Relaxed structures from a DFT study of interstitial Ti in GeSe2 (I-42d)

They can include metastable forms and reference structures, such as a clean host or a free molecule. Learned potentials proposed many of the starting structures, and made any amorphous part.

A periodic cell (Ge16Se32Ti, charge +2, net moment 2 μB), relaxed in HSE06:
49
Lattice="-11.5864 0 0 0 -11.5864 0 -5.7932 -5.7932 9.6418" pbc="T T T"
Ge -5.947 -11.372 0.125
Ge -11.424 -6.011 0.145
Se -4.24 -4.289 1.027
Se -1.55 -1.503 1.063
Se -10.145 -4.319 1.152
Se -7.23 -1.465 1.153
Se -10.224 -10.193 1.318
Se -7.153 -7.194 1.253
Se -4.392 -10.135 1.367
Se -1.385 -7.264 1.379
Ge -11.671 -2.962 2.331
Ge -5.701 -2.841 2.303
Ge -5.791 -8.632 2.537
Ge -11.578 -8.732 2.592
Se -10.19 -13.054 3.426
Se -7.177 -4.338 3.394
Se -4.304 -13.032 3.574
Se -13.083 -4.371 3.575
Se -7.247 -10.082 3.733
Se -13.014 -10.132 3.804
Se -10.126 -7.26 3.776
Se -4.359 -7.24 3.764
Ge -8.665 -2.897 4.538
Ge -2.902 -2.909 4.799
Ge -14.506 -8.694 4.951
Ge -8.672 -8.673 4.964
Se -7.262 -13.04 5.762
Se -10.067 -4.315 5.785
Se -13.049 -13.062 5.993
Se -4.351 -4.327 6.001
Se -4.34 -10.195 6.097
Se -13.091 -7.228 6.138
Se -10.011 -9.981 6.477
Se -7.324 -7.394 6.493
Ge -8.674 -11.831 7.177
Ge -8.681 -5.56 7.197
Ge -14.478 -11.668 7.252
Ge -14.512 -5.712 7.272
Se -6.949 -10.552 8.229
Se -10.439 -6.84 8.198
Se -13.006 -10.225 8.423
Se -13.16 -15.784 8.505
Se -7.286 -15.79 8.5
Se -15.794 -13.18 8.527
Se -10.099 -13.173 8.463
Se -15.959 -7.135 8.488
Ti -8.675 -8.682 8.681
Ge -5.861 -17.307 9.635
Ge -11.523 -11.641 9.579

A periodic cell (Ge16Se32Ti, charge +1, net moment 3 μB), relaxed in HSE06:
49
Lattice="-11.5864 0 0 0 -11.5864 0 -5.7932 -5.7932 9.6418" pbc="T T T"
Ge -0.079 -11.498 0.013
Ge -5.918 -11.393 0.112
Ge -11.46 -5.997 0.098
Se -4.183 -4.29 0.997
Se -1.611 -1.516 1.017
Se -10.18 -4.319 1.133
Se -7.203 -1.481 1.15
Se -10.209 -10.142 1.306
Se -7.161 -7.238 1.258
Se -4.387 -10.146 1.386
Se -1.39 -7.253 1.374
Ge -11.697 -2.931 2.293
Ge -5.683 -2.888 2.281
Ge -11.566 -8.701 2.592
Ge -5.794 -8.653 2.555
Se -10.188 -13.043 3.386
Se -7.2 -4.364 3.362
Se -4.328 -13.057 3.588
Se -13.076 -4.357 3.568
Se -12.996 -10.122 3.799
Se -7.253 -10.087 3.75
Se -10.127 -7.239 3.789
Se -4.357 -7.243 3.766
Ge -8.668 -2.898 4.501
Ge -2.9 -2.912 4.798
Ge -14.493 -8.693 4.951
Ge -8.679 -8.667 5.001
Se -7.27 -13.046 5.721
Se -10.063 -4.282 5.786
Se -13.047 -13.06 5.988
Se -4.336 -4.338 6.006
Se -4.324 -10.189 6.109
Se -13.084 -7.231 6.151
Se -10.007 -9.968 6.541
Se -7.342 -7.389 6.549
Ge -8.667 -11.842 7.182
Ge -8.695 -5.537 7.22
Ge -14.472 -11.674 7.265
Ge -14.504 -5.716 7.295
Se -6.961 -10.517 8.2
Se -10.42 -6.868 8.197
Se -10.122 -13.189 8.443
Se -13.007 -10.238 8.44
Se -13.159 -15.785 8.529
Se -7.257 -15.761 8.476
Se -15.792 -13.187 8.53
Se -15.961 -7.128 8.501
Ti -8.685 -8.695 8.716
Ge -11.513 -11.656 9.605

A periodic cell (Ge16Se32Ti, net moment 2 μB), relaxed in HSE06:
49
Lattice="-11.5864 0 0 0 -11.5864 0 -5.7932 -5.7932 9.6418" pbc="T T T"
Ge -0.025 -5.953 0.002
Ge -11.408 -11.461 0.071
Se -4.522 -10.077 1.029
Se -7.279 -7.216 1.045
Se -10.173 -4.351 1.006
Se -4.39 -4.363 1.132
Se -7.283 -1.481 1.161
Se -1.286 -7.409 1.343
Se -10.04 -10.268 1.533
Se -1.24 -1.233 1.461
Ge -5.878 -8.625 2.324
Ge -11.538 -3.011 2.351
Ge -5.823 -2.929 2.353
Ge -11.43 -8.578 2.911
Se -2.324 -10.281 3.319
Se -4.336 -13.023 3.443
Se -9.922 -13.257 3.476
Se -9.719 -6.944 3.489
Se -7.23 -10.029 3.644
Se -4.529 -7.206 3.621
Se -13.013 -4.352 3.584
Se -7.227 -4.406 3.587
Ti -11.534 -11.153 3.754
Ge -2.878 -2.831 4.677
Ge -3.163 -8.74 4.799
Ge -8.603 -8.489 4.811
Ge -8.568 -3.012 4.918
Se -13.133 -7.338 5.85
Se -7.228 -12.958 5.941
Se -13.037 -12.901 5.863
Se -10.163 -10.046 5.873
Se -4.303 -4.289 5.877
Se -10.025 -4.344 6.179
Se -4.503 -10.028 6.277
Se -7.181 -7.319 6.282
Ge -8.741 -11.575 7.129
Ge -14.512 -5.827 7.053
Ge -14.537 -11.538 7.174
Ge -8.598 -5.795 7.39
Se -13.091 -16.005 8.267
Se -10.19 -13.022 8.278
Se -13.023 -10.156 8.345
Se -15.959 -7.175 8.347
Se -15.881 -13.069 8.383
Se -7.282 -10.272 8.476
Se -10.123 -7.215 8.494
Se -7.217 -15.899 8.614
Ge -11.589 -11.596 9.543
Ge -11.697 -5.811 9.561

A periodic cell (Ge16Se32Ti, charge -1, net moment 1 μB), relaxed in HSE06:
49
Lattice="-11.5864 0 0 0 -11.5864 0 -5.7932 -5.7932 9.6418" pbc="T T T"
Ge -5.909 -11.539 0.11
Ge -11.544 -11.482 0.524
Se -9.863 -9.642 1.005
Se -4.307 -4.462 0.983
Se -1.86 -2.046 0.967
Se -1.272 -7.066 1.135
Se -7.272 -1.554 1.162
Se -4.496 -10.161 1.382
Se -7.384 -7.212 1.369
Se -10.056 -4.393 1.395
Ge -11.351 -8.493 2.328
Ge -11.789 -3.089 2.321
Ge -5.742 -2.938 2.314
Ge -5.912 -8.649 2.529
Se -12.853 -10.018 3.359
Se -10.336 -13.085 3.451
Se -4.38 -13.132 3.61
Se -4.316 -7.245 3.56
Se -7.228 -4.222 3.624
Se -10.132 -7.113 3.84
Se -13.049 -4.474 3.783
Se -7.269 -10.059 3.859
Ge -14.335 -8.671 4.639
Ge -8.746 -14.313 4.778
Ge -2.934 -2.981 4.838
Ge -8.788 -8.646 5.009
Se -4.178 -10.198 5.69
Se -13.042 -13.047 5.868
Se -13.085 -7.264 6.037
Se -10.024 -4.35 5.956
Se -7.484 -12.809 6.095
Se -4.37 -4.327 6.13
Se -10.162 -9.961 6.403
Se -7.349 -7.413 6.473
Ge -14.432 -11.581 7.079
Ge -14.569 -5.852 7.304
Ge -8.575 -5.551 7.38
Ge -8.882 -11.71 7.738
Se -6.385 -10.071 8.014
Se -10.584 -13.311 8.311
Se -10.247 -7.005 8.331
Se -13.008 -15.967 8.363
Se -15.72 -13.051 8.369
Se -13.086 -10.205 8.439
Se -7.152 -15.825 8.597
Ti -8.61 -9.178 8.621
Se -15.948 -7.12 8.644
Ge -11.739 -11.764 9.615
Ge -17.099 -11.555 9.582

A periodic cell (Ge16Se32Ti, charge -2), relaxed in HSE06:
49
Lattice="-11.5864 0 0 0 -11.5864 0 -5.7932 -5.7932 9.6418" pbc="T T T"
Ge -5.791 -5.624 0.037
Ge -11.458 -0.134 0.009
Ge -11.41 -5.663 0.664
Se -9.81 -3.841 0.888
Se -4.515 -10.075 0.964
Se -7.393 -1.432 0.966
Se -7.245 -7.123 1.149
Se -1.675 -7.841 1.299
Se -4.442 -4.148 1.327
Se -1.252 -1.555 1.335
Se -10.249 -10.314 1.443
Ge -5.912 -8.707 2.287
Ge -5.976 -2.664 2.422
Ge -11.206 -2.883 2.466
Ge -11.943 -9.288 2.789
Ti -12.077 -6.75 3.055
Se -13.636 -10.776 3.537
Se -7.346 -10.086 3.546
Se -9.679 -6.908 3.473
Se -7.353 -4.188 3.614
Se -4.48 -7.456 3.653
Se -4.93 -12.713 3.78
Se -12.36 -4.47 3.801
Se -10.115 -12.929 3.897
Ge -3.008 -2.662 4.259
Ge -3.1 -9.054 4.738
Ge -8.651 -8.56 4.81
Ge -8.589 -14.342 5.006
Se -13.101 -7.361 5.51
Se -4.381 -4.338 5.583
Se -13.351 -13.184 6.149
Se -9.999 -10.069 6.077
Se -7.157 -7.243 6.091
Se -7.162 -12.953 6.286
Se -4.469 -10.118 6.328
Se -9.968 -4.205 6.268
Ge -14.557 -5.693 6.799
Ge -8.601 -5.822 7.288
Ge -14.607 -11.693 7.396
Ge -8.572 -11.46 7.449
Se -13.03 -15.974 8.063
Se -15.787 -7.18 8.196
Se -13.073 -10.132 8.379
Se -10.149 -7.227 8.404
Se -7.156 -16.059 8.546
Se -10.198 -12.858 8.451
Se -16.009 -12.935 8.82
Se -7.193 -10.175 8.847
Ge -11.718 -5.793 9.454

A periodic cell (Ge16Se32Ti, charge -3, net moment 1 μB), relaxed in HSE06:
49
Lattice="-11.5864 0 0 0 -11.5864 0 -5.7932 -5.7932 9.6418" pbc="T T T"
Ge -5.862 -5.769 0.03
Ge -11.628 -5.782 0.394
Se -10.191 -10.146 0.798
Se -1.612 -1.614 0.856
Se -7.029 -1.542 1.018
Se -7.291 -7.252 1.165
Se -4.355 -4.413 1.218
Se -4.319 -10.103 1.3
Se -1.39 -7.443 1.509
Se -10.422 -4.216 1.666
Ge -11.5 -9.099 2.428
Ge -5.739 -2.927 2.4
Ge -5.791 -8.578 2.454
Ge -11.985 -2.599 2.73
Se -9.364 -12.512 3.051
Se -7.267 -10.238 3.315
Se -12.665 -10.825 3.515
Se -13.485 -4.376 3.498
Se -4.448 -13.046 3.729
Se -10.188 -7.612 3.743
Se -7.232 -4.236 3.671
Se -4.711 -7.056 3.824
Ge -2.832 -8.572 4.417
Ge -8.505 -14.028 4.602
Ti -11.209 -12.472 4.67
Ge -8.626 -9.02 4.799
Ge -3.111 -3.013 4.903
Se -10.438 -14.74 5.614
Se -4.311 -10.022 5.928
Se -13.127 -7.134 5.96
Se -10.082 -10.475 6.143
Se -7.037 -12.98 6.183
Se -13.279 -13.195 6.275
Se -7.323 -7.85 6.28
Se -4.447 -4.299 6.325
Ge -8.842 -5.877 6.598
Ge -14.642 -11.411 7.255
Ge -14.476 -5.828 7.292
Ge -8.581 -11.797 7.46
Se -7.311 -16.171 8.081
Se -12.98 -10.116 8.336
Se -10.075 -7.185 8.304
Se -15.933 -7.299 8.429
Se -13.014 -15.976 8.53
Se -10.163 -13.095 8.658
Se -15.912 -12.845 8.675
Se -7.341 -10.27 8.757
Ge -5.963 -5.891 9.456
Ge -11.407 -5.789 9.563

A periodic cell (Ge16Se32Ti, charge -4), relaxed in HSE06 with forces of up to 0.16 eV/Å left:
49
Lattice="-11.5864 0 0 0 -11.5864 0 -5.7932 -5.7932 9.6418" pbc="T T T"
Ge -5.838 -5.745 0.017
Ge -11.698 -5.686 0.285
Se -1.557 -1.647 0.8
Se -10.336 -10.034 1.063
Se -6.993 -1.552 1.075
Se -4.275 -10.123 1.203
Se -7.222 -7.259 1.156
Se -4.338 -4.447 1.28
Se -1.457 -7.191 1.409
Se -10.398 -4.191 1.559
Ge -5.737 -8.645 2.407
Ge -5.723 -2.956 2.465
Ge -11.963 -2.637 2.674
Ge -11.747 -8.854 2.774
Se -9.415 -12.49 3.062
Se -7.251 -10.204 3.347
Se -13.475 -4.39 3.508
Se -12.95 -11.375 3.615
Se -9.937 -7.275 3.591
Se -4.479 -7.22 3.727
Se -7.293 -4.256 3.666
Se -4.425 -13.059 3.767
Ge -2.741 -8.833 4.516
Ge -8.581 -14.052 4.593
Ti -11.347 -12.592 4.608
Ge -8.621 -8.821 4.71
Ge -3.053 -3.008 4.945
Se -10.5 -14.849 5.58
Se -10.125 -10.402 5.969
Se -4.337 -10.111 6.036
Se -13.121 -7.213 5.957
Se -7.109 -13.01 6.161
Se -7.232 -7.754 6.221
Se -4.418 -4.338 6.308
Se -13.231 -13.311 6.456
Ge -8.734 -5.805 6.6
Ge -8.628 -11.676 7.334
Ge -14.627 -11.499 7.323
Ge -14.457 -5.868 7.292
Se -7.282 -16.122 8.167
Se -10.041 -7.201 8.229
Se -13.027 -10.105 8.389
Se -10.196 -13.019 8.512
Se -15.929 -7.241 8.491
Se -13.004 -16.033 8.557
Se -7.353 -10.141 8.582
Se -15.966 -12.867 8.704
Ge -11.37 -5.85 9.536
Ge -5.907 -5.779 9.582

A periodic cell (Ge16Se32Ti, charge +4), relaxed in HSE06:
49
Lattice="-11.5864 0 0 0 -11.5864 0 -5.7932 -5.7932 9.6418" pbc="T T T"
Se -1.052 -7.43 1.025
Se -4.742 -4.158 1.011
Se -1.323 -1.456 1.147
Se -7.396 -1.395 1.145
Se -9.981 -10.185 1.163
Se -4.46 -10.121 1.174
Se -7.447 -7.193 1.235
Se -9.939 -4.411 1.241
Ti -2.896 -5.779 1.415
Ge -5.898 -8.636 2.281
Ge -11.475 -2.937 2.261
Ge -11.363 -8.921 2.546
Ge -6.016 -2.652 2.536
Se -4.147 -7.151 3.248
Se -13.228 -4.431 3.235
Se -4.302 -12.979 3.488
Se -13.073 -10.197 3.491
Se -10.231 -13.129 3.677
Se -7.12 -10.035 3.706
Se -10.13 -7.335 3.747
Se -7.218 -4.253 3.743
Ge -14.317 -8.611 4.694
Ge -3.047 -2.973 4.689
Ge -8.753 -14.482 4.935
Ge -8.633 -8.706 4.963
Se -13.075 -13.136 5.761
Se -4.296 -10.035 5.769
Se -12.952 -7.138 5.897
Se -4.403 -4.431 5.909
Se -10.137 -4.355 6.134
Se -7.293 -13.034 6.15
Se -10.119 -10.153 6.158
Se -7.229 -7.286 6.18
Ge -14.49 -11.597 6.888
Ge -14.473 -5.794 7.128
Ge -8.705 -11.594 7.34
Ge -8.676 -5.792 7.324
Se -15.951 -12.987 8.12
Se -13.038 -10.21 8.129
Se -13.07 -15.935 8.343
Se -15.899 -7.236 8.328
Se -7.184 -15.941 8.471
Se -10.168 -7.206 8.49
Se -9.922 -12.927 8.976
Se -7.459 -10.265 8.97
Ge -17.095 -11.553 9.552
Ge -11.874 -11.64 9.553
Ge -17.269 -5.791 9.586
Ge -11.681 -5.775 9.601

A periodic cell (Ge16Se32Ti, charge -2, net moment 2 μB), relaxed in HSE06:
49
Lattice="-11.5864 0 0 0 -11.5864 0 -5.7932 -5.7932 9.6418" pbc="T T T"
Ge -11.517 -5.617 0.664
Se -4.447 -10.073 0.967
Se -9.821 -3.825 0.952
Se -7.346 -1.441 1.026
Se -7.208 -7.168 1.124
Se -1.642 -7.892 1.185
Se -1.278 -1.498 1.248
Se -4.428 -4.223 1.287
Se -10.257 -10.296 1.469
Ge -5.859 -8.716 2.288
Ge -11.236 -2.764 2.426
Ge -5.95 -2.775 2.403
Ge -11.982 -9.223 2.773
Ti -12.172 -6.653 3.066
Se -9.737 -6.886 3.372
Se -7.326 -10.06 3.539
Se -4.686 -12.825 3.611
Se -13.619 -10.76 3.603
Se -4.431 -7.454 3.656
Se -12.552 -4.241 3.747
Se -7.333 -4.223 3.652
Se -10.09 -12.892 3.887
Ge -3.056 -14.359 4.617
Ge -8.687 -8.498 4.739
Ge -3.084 -9.052 4.785
Ge -8.617 -14.357 4.992
Se -13.069 -7.382 5.582
Se -4.413 -4.44 5.732
Se -9.997 -10.044 6.011
Se -7.163 -7.253 6.061
Se -7.151 -12.969 6.218
Se -10.005 -4.242 6.216
Se -13.322 -13.175 6.254
Se -4.492 -10.12 6.342
Ge -14.5 -5.807 6.896
Ge -8.599 -5.83 7.247
Ge -8.568 -11.443 7.358
Ge -14.653 -11.657 7.461
Se -13.029 -16.03 8.148
Se -15.822 -7.207 8.256
Se -10.165 -12.874 8.369
Se -13.056 -10.138 8.39
Se -10.115 -7.243 8.402
Se -7.172 -16.024 8.471
Se -16.056 -12.9 8.847
Se -7.244 -10.143 8.771
Ge -11.65 -5.821 9.505
Ge -11.565 -11.48 9.63
Ge -17.262 -5.84 9.638

A periodic cell (Ge16Se32Ti, charge -3, net moment 3 μB), relaxed in HSE06:
49
Lattice="-11.5864 0 0 0 -11.5864 0 -5.7932 -5.7932 9.6418" pbc="T T T"
Ge -5.821 -5.784 0.057
Ge -11.642 -5.68 0.385
Se -10.262 -10.156 0.845
Se -1.659 -1.571 0.885
Se -7.02 -1.558 0.985
Se -4.28 -10.171 1.142
Se -7.2 -7.269 1.238
Se -4.349 -4.422 1.277
Se -1.407 -7.346 1.442
Se -10.431 -4.124 1.649
Ge -11.529 -8.96 2.403
Ge -5.722 -8.732 2.412
Ge -5.753 -2.922 2.417
Ge -12.002 -2.558 2.772
Se -9.369 -12.461 3.053
Se -7.281 -10.323 3.254
Se -12.81 -10.603 3.538
Se -13.481 -4.385 3.533
Se -4.369 -7.254 3.634
Se -4.455 -13.042 3.738
Se -10.125 -7.563 3.705
Se -7.253 -4.21 3.685
Ge -8.543 -13.978 4.601
Ti -11.313 -12.398 4.728
Ge -8.602 -9.049 4.75
Ge -14.434 -8.779 4.754
Ge -3.12 -3.014 4.919
Se -10.449 -14.708 5.632
Se -13.109 -7.218 6.043
Se -10.097 -10.422 6.123
Se -4.397 -10.108 6.083
Se -7.233 -7.784 6.098
Se -7.062 -12.952 6.199
Se -13.263 -13.183 6.273
Se -4.478 -4.341 6.295
Ge -8.82 -5.868 6.521
Ge -14.518 -5.839 7.297
Ge -8.6 -11.739 7.446
Ge -14.62 -11.503 7.355
Se -7.342 -16.156 8.059
Se -10.064 -7.256 8.175
Se -12.996 -10.144 8.402
Se -12.986 -16.024 8.465
Se -15.946 -7.293 8.479
Se -10.125 -13.084 8.666
Se -7.347 -10.193 8.714
Se -15.943 -12.851 8.762
Ge -11.38 -5.877 9.467
Ge -6.022 -5.88 9.451

A periodic cell (Ge16Se32Ti, charge -3, net moment 1 μB), relaxed in HSE06 with forces of up to 0.16 eV/Å left:
49
Lattice="-11.5864 0 0 0 -11.5864 0 -5.7932 -5.7932 9.6418" pbc="T T T"
Ge -5.859 -5.775 0.015
Ge -11.632 -5.802 0.414
Se -10.166 -10.134 0.816
Se -1.594 -1.615 0.865
Se -7.045 -1.522 0.986
Se -7.287 -7.257 1.147
Se -4.369 -4.39 1.188
Se -4.328 -10.103 1.285
Se -1.384 -7.461 1.54
Se -10.427 -4.233 1.677
Ge -5.791 -8.579 2.444
Ge -5.757 -2.91 2.373
Ge -11.476 -9.098 2.457
Ge -11.985 -2.613 2.741
Se -9.354 -12.526 3.05
Se -7.246 -10.236 3.335
Se -12.641 -10.843 3.528
Se -13.499 -4.373 3.5
Se -4.466 -13.03 3.707
Se -7.228 -4.237 3.653
Se -10.163 -7.6 3.765
Se -4.707 -7.053 3.797
Ge -2.87 -8.598 4.436
Ge -8.498 -14.038 4.601
Ti -11.195 -12.491 4.679
Ge -8.603 -9.014 4.817
Ge -3.138 -3.002 4.885
Se -10.426 -14.755 5.619
Se -13.145 -7.144 5.948
Se -4.355 -10.024 5.958
Se -10.068 -10.488 6.142
Se -7.034 -12.978 6.177
Se -13.31 -13.183 6.254
Se -7.298 -7.854 6.307
Se -4.463 -4.301 6.309
Ge -8.802 -5.861 6.606
Ge -14.663 -11.413 7.262
Ge -14.484 -5.821 7.275
Ge -8.575 -11.806 7.47
Se -7.312 -16.143 8.122
Se -12.988 -10.128 8.328
Se -10.072 -7.175 8.281
Se -15.941 -7.276 8.431
Se -13.012 -15.957 8.493
Se -10.167 -13.114 8.651
Se -15.918 -12.854 8.682
Se -7.337 -10.281 8.775
Ge -5.953 -5.865 9.484
Ge -11.414 -5.778 9.531

A periodic cell (Ge16Se32Ti, charge -1, net moment 3 μB), relaxed in HSE06:
49
Lattice="-11.5864 0 0 0 -11.5864 0 -5.7932 -5.7932 9.6418" pbc="T T T"
Ge -11.383 -5.729 0.07
Ge -6.021 -11.4 0.179
Se -3.984 -4.676 0.765
Se -10.201 -10.205 1.143
Se -1.528 -1.535 1.057
Se -1.344 -7.154 1.206
Se -7.368 -1.34 1.273
Se -4.456 -10.111 1.381
Se -7.179 -7.088 1.428
Se -10.046 -4.391 1.489
Ge -5.729 -2.976 2.163
Ge -11.52 -8.656 2.377
Ge -11.627 -2.917 2.402
Ge -5.84 -8.629 2.582
Se -7.276 -4.28 3.535
Se -10.251 -13 3.597
Se -4.476 -13.029 3.578
Se -12.942 -10.061 3.604
Se -13.167 -4.277 3.559
Se -10.031 -7.313 3.655
Se -4.315 -7.243 3.732
Se -7.198 -10.105 3.85
Ge -8.646 -14.381 4.731
Ge -3.029 -14.411 4.762
Ge -14.381 -8.66 4.848
Ge -8.762 -8.776 5.024
Se -10.161 -4.301 5.804
Se -4.197 -10.188 5.935
Se -13.078 -13.094 5.953
Se -7.336 -12.978 6.018
Se -4.379 -4.337 5.995
Se -13.025 -7.203 6.11
Se -7.42 -7.346 6.431
Se -9.965 -10.049 6.586
Ge -14.409 -11.622 7.234
Ge -14.512 -5.721 7.244
Ge -8.804 -5.57 7.205
Ge -8.648 -11.985 7.879
Se -10.645 -13.498 8.114
Se -6.462 -10.05 8.155
Se -13.08 -15.799 8.397
Se -7.309 -15.833 8.449
Se -16.005 -7.201 8.358
Se -10.384 -6.91 8.372
Se -15.776 -13.034 8.543
Se -12.98 -10.268 8.516
Ti -8.613 -8.827 8.569
Ge -11.494 -11.86 9.506
Ge -5.885 -5.785 9.552

A periodic cell (Ge16Se32Ti, charge -1, net moment 1 μB), relaxed in HSE06:
49
Lattice="-11.5864 0 0 0 -11.5864 0 -5.7932 -5.7932 9.6418" pbc="T T T"
Ge -11.378 -5.738 0.08
Ge -6.024 -11.392 0.178
Se -3.985 -4.608 0.744
Se -10.201 -10.199 1.141
Se -1.525 -1.541 1.053
Se -1.337 -7.171 1.2
Se -7.364 -1.355 1.246
Se -4.459 -10.109 1.378
Se -7.168 -7.086 1.423
Se -10.05 -4.392 1.497
Ge -5.746 -2.988 2.184
Ge -11.517 -8.661 2.383
Ge -11.624 -2.913 2.409
Ge -5.84 -8.63 2.582
Se -10.242 -13.003 3.602
Se -4.476 -13.021 3.565
Se -12.941 -10.068 3.599
Se -13.171 -4.276 3.552
Se -7.29 -4.297 3.555
Se -10.032 -7.317 3.659
Se -4.319 -7.24 3.731
Se -7.196 -10.105 3.847
Ge -8.646 -14.392 4.736
Ge -3.035 -14.407 4.747
Ge -14.376 -8.657 4.835
Ge -8.766 -8.786 5.019
Se -10.164 -4.293 5.827
Se -13.088 -13.089 5.939
Se -4.187 -10.183 5.93
Se -7.33 -12.986 5.995
Se -4.373 -4.334 5.99
Se -13.033 -7.195 6.101
Se -7.444 -7.348 6.438
Se -9.951 -10.068 6.584
Ge -14.408 -11.619 7.231
Ge -14.515 -5.718 7.247
Ge -8.812 -5.564 7.228
Ge -8.618 -12.016 7.881
Se -10.643 -13.48 8.13
Se -6.461 -10.044 8.182
Se -13.077 -15.793 8.39
Se -16.002 -7.207 8.356
Se -10.398 -6.916 8.379
Se -7.304 -15.829 8.464
Se -15.781 -13.033 8.532
Se -12.98 -10.263 8.509
Ti -8.624 -8.846 8.576
Ge -11.487 -11.837 9.511
Ge -5.876 -5.79 9.553

A periodic cell (Ge16Se32Ti, charge +1, net moment 1 μB), relaxed in HSE06:
49
Lattice="-11.5864 0 0 0 -11.5864 0 -5.7932 -5.7932 9.6418" pbc="T T T"
Ge -5.972 -11.426 0.114
Ge -11.408 -5.997 0.074
Ge -11.572 -11.42 0.355
Se -4.242 -4.325 1.015
Se -1.794 -1.771 1.043
Se -10.178 -4.31 1.115
Se -7.25 -1.517 1.14
Se -9.913 -9.778 1.203
Se -7.242 -7.285 1.211
Se -4.44 -10.178 1.377
Se -1.313 -7.214 1.389
Ge -11.81 -3.068 2.292
Ge -5.706 -2.871 2.3
Ge -5.83 -8.645 2.53
Ge -11.397 -8.631 2.568
Se -10.308 -13.106 3.325
Se -7.223 -4.355 3.359
Se -4.354 -13.088 3.638
Se -4.307 -7.24 3.638
Se -12.906 -10.101 3.654
Se -13.089 -4.463 3.686
Se -7.224 -10.042 3.846
Se -10.125 -7.166 3.948
Ge -8.743 -2.905 4.48
Ge -14.428 -8.693 4.824
Ge -2.919 -2.964 4.838
Ge -8.656 -8.616 5.063
Se -7.348 -12.997 5.651
Se -10.038 -4.316 5.85
Se -13.035 -13.061 5.941
Se -4.293 -10.164 5.968
Se -13.081 -7.229 6.075
Se -4.381 -4.339 6.059
Se -10.033 -9.97 6.529
Se -7.315 -7.402 6.646
Ge -8.729 -11.872 7.171
Ge -14.465 -11.636 7.163
Ge -14.557 -5.791 7.287
Ge -8.579 -5.455 7.31
Se -6.977 -10.577 8.147
Se -10.361 -6.813 8.21
Se -13.114 -15.853 8.418
Se -15.818 -13.145 8.388
Se -13.038 -10.232 8.418
Se -10.136 -13.206 8.48
Se -7.175 -15.712 8.553
Se -15.957 -7.078 8.618
Ti -8.695 -8.722 8.768
Ge -11.584 -11.675 9.598

A periodic cell (Ge16Se32Ti, charge +4), relaxed in DD-RSH-CAM:
49
Lattice="-11.5864 0 0 0 -11.5864 0 -5.7932 -5.7932 9.6418" pbc="T T T"
Se -1.039 -7.43 1.023
Se -4.756 -4.159 1.009
Se -1.316 -1.457 1.149
Se -7.388 -1.397 1.146
Se -9.984 -10.185 1.162
Se -4.47 -10.122 1.173
Se -7.447 -7.198 1.229
Se -9.936 -4.408 1.238
Ti -2.897 -5.781 1.403
Ge -5.899 -8.634 2.28
Ge -11.475 -2.941 2.26
Ge -11.36 -8.925 2.547
Ge -6.016 -2.65 2.541
Se -13.225 -4.432 3.24
Se -4.151 -7.149 3.253
Se -4.304 -12.98 3.493
Se -13.069 -10.192 3.498
Se -10.235 -13.133 3.674
Se -7.119 -10.03 3.705
Se -10.132 -7.34 3.746
Se -7.218 -4.246 3.747
Ge -14.32 -8.61 4.696
Ge -3.048 -2.974 4.688
Ge -8.758 -14.48 4.934
Ge -8.63 -8.704 4.959
Se -13.079 -13.141 5.763
Se -4.293 -10.034 5.771
Se -12.961 -7.139 5.901
Se -4.394 -4.431 5.912
Se -10.135 -4.355 6.132
Se -7.297 -13.036 6.152
Se -10.11 -10.152 6.157
Se -7.231 -7.283 6.177
Ge -14.489 -11.598 6.886
Ge -14.473 -5.795 7.137
Ge -8.705 -11.594 7.338
Ge -8.676 -5.791 7.32
Se -15.951 -12.98 8.117
Se -13.037 -10.214 8.123
Se -13.069 -15.934 8.345
Se -15.899 -7.234 8.335
Se -7.185 -15.946 8.468
Se -10.164 -7.201 8.49
Se -9.923 -12.924 8.979
Se -7.457 -10.268 8.971
Ge -11.881 -11.64 9.55
Ge -17.088 -11.551 9.553
Ge -17.271 -5.79 9.587
Ge -11.683 -5.777 9.596

A periodic cell (Ge16Se32Ti, charge +4), relaxed in DD-RSH-CAM:
49
Lattice="-11.5864 0 0 0 -11.5864 0 -5.7932 -5.7932 9.6418" pbc="T T T"
Se -1.018 -7.493 0.973
Se -4.771 -4.108 0.99
Se -1.335 -1.457 1.14
Se -9.977 -10.268 1.214
Se -4.453 -10.111 1.171
Se -7.416 -7.23 1.21
Se -9.967 -4.377 1.233
Se -7.385 -1.359 1.177
Ti -2.888 -5.793 1.373
Ge -5.862 -8.626 2.324
Ge -11.521 -2.944 2.295
Ge -11.341 -8.875 2.534
Ge -6.011 -2.679 2.542
Se -13.133 -4.44 3.344
Se -4.233 -7.151 3.36
Se -4.298 -12.99 3.496
Se -13.031 -10.172 3.51
Se -10.254 -13.095 3.671
Se -7.139 -10.052 3.685
Se -10.098 -7.311 3.739
Se -7.274 -4.242 3.745
Ge -14.369 -8.618 4.67
Ge -3 -2.984 4.651
Ge -8.797 -14.452 4.942
Ge -8.606 -8.698 4.947
Se -4.289 -10.093 5.748
Se -13.056 -13.21 5.851
Se -12.99 -7.163 5.9
Se -4.407 -4.372 5.909
Se -10.081 -10.14 6.134
Se -7.218 -7.237 6.146
Se -10.171 -4.392 6.116
Se -7.315 -13.053 6.151
Ge -14.473 -11.599 6.908
Ge -14.516 -5.799 7.075
Ge -8.688 -11.576 7.345
Ge -8.682 -5.795 7.32
Se -15.934 -12.98 8.138
Se -13.033 -10.205 8.132
Se -13.111 -15.926 8.365
Se -7.18 -15.946 8.443
Se -15.866 -7.235 8.359
Se -10.189 -7.214 8.455
Se -9.959 -12.924 8.9
Se -7.409 -10.235 8.902
Ge -11.861 -11.622 9.562
Ge -17.103 -11.549 9.555
Ge -17.29 -5.797 9.585
Ge -11.648 -5.783 9.619
